DFT results

crystal, space group, system, method, remark, result, lab value
CdWN2, P63mc, -, r²SCAN+rVV10, -, mass per unit volume 11.33 g/cm^3; decomposition energy (negative if stable) 127 meV atom⁻¹; crystal binding energy relative to isolated atoms 5.10 eV per atom; density of states at the Fermi level 0.13 per eV per atom, -
LaCo₂Ge₂, I4/mmm, -, r²SCAN, -, average volume per atom 17 Å³ per atom, -
SrPb₇Zr₄Ti₄O₂₄, Fmm2, -, r²SCANh, -, heat of formation -2.7 eV per atom, -
CaAl₂O₄, P2₁/m, (010) facet, the study of adsorption in HSE06 (starting from r²SCAN's structures), -, HSE06 adsorption energy of F 1.27 eV, -
Cs16Ag8Sc7SbBr48, Fm-3m, -, HSEsol, -, mass per unit volume 4.63 g/cm^3; decomposition energy (negative if stable) 4 meV atom⁻¹, -
Cu₂MgGeSe₄, I-42m, -, HSE, -, calculated minimum direct band gap 1.22 eV; calculated Eg (with SOC) 1.14 eV, -
Cs₈Hf₄Se₁₁, C2, nonmagnetic calculation, r²SCAN+rVV10, -, heat of formation -1.5 eV per atom, -
Ta₃GaC, Cmcm, -, revTPSS, -, total magnetic moment per atom 0.0 μB/atom, -
CeZrIn₆, P4/mmm, -, r²SCAN+rVV10, -, mass per unit volume 8.08 g/cm^3; decomposition energy (negative if stable) 2 meV atom⁻¹; crystal binding energy relative to isolated atoms 3.73 eV per atom; density of states at the Fermi level 0.55 per eV per atom, -
FeNiSi, Pnma, nonmagnetic calculation, r²SCAN, -, heat of formation -0.2 eV per atom, -
NbO, Pm-3m, -, r²SCAN+rVV10, -, average volume per atom 12 Å³ per atom, volume 12.44 Å³/atom (diffraction)
Y₄N₂Se₂S, C2/m, -, r²SCAN, -, mass per unit volume 4.75 g/cm^3; decomposition energy (negative if stable) -13 meV atom⁻¹; crystal binding energy relative to isolated atoms 5.95 eV per atom, -
CuIn₅S₈, F-43m, "neutral missing S atom, S-rich", r²SCAN+rVV10, -, formation energy E_f 2.2 eV, -
Y₃Fe₂Ge₇, C2/m, -, r²SCAN, -, heat of formation -0.5 eV per atom, -
AgVOF₄, P2₁/c, -, r²SCAN, -, calculated band gap Eg 1.8 eV, -
ZnInAsSe, R3m, P substituting for Se, "the study of a defect (r²SCAN+rVV10, against HSE06's band edges)", -, "E_form (mid-gap Fermi level, growth conditions favoring the defect) 0.01 eV", -
TiTcGa, I4mm, (001) facet, r²SCAN, may be polar, specific surface energy 2.1 J/m^2, -
Sc₆Mg₃O, R-3m, -, r²SCAN, the magnetic order is undecided, largest local moment 0.30 Bohr magnetons; magnetisation μ0M 0.24 T; abs(P(EF)) 14 %; E(lowest non-FM order) − E(FM) 4 meV per magnetic atom, -
Ti₆AlSb, Pm-3, (211) facet, GGA-PBEsol, -, work function Φ 3.8 eV, -
PbSi₇, P-43m, -, GGA-PBEsol, -, shear modulus of elasticity 47 GPa; Young's modulus of elasticity 117 GPa, -
BaAu₂Zn₃, C2/m, temperature: 1200, "PET-MAD, by classical dynamics at 300 K", -, αL(300 K) from MD with a universal MLIP 20.2 ppm/K, -
Ag₂CdGeSe₄, I-4, (101) facet, r²SCAN, -, specific surface energy 0.3 J/m^2, -
Zr₃PbO, Cmcm, O self-interstitial, r²SCAN, -, E_bind (single O interstitial) 4.53 eV; ΔV_rel(O_i) 6.2 Å3; total magnetic moment of the cell with one extra O atom relative to the pristine cell 0.00 Bohr magnetons, -
olivine-type Mg₂SiS₄, -, -, r²SCAN+rVV10, -, bulk modulus K 62 GPa, -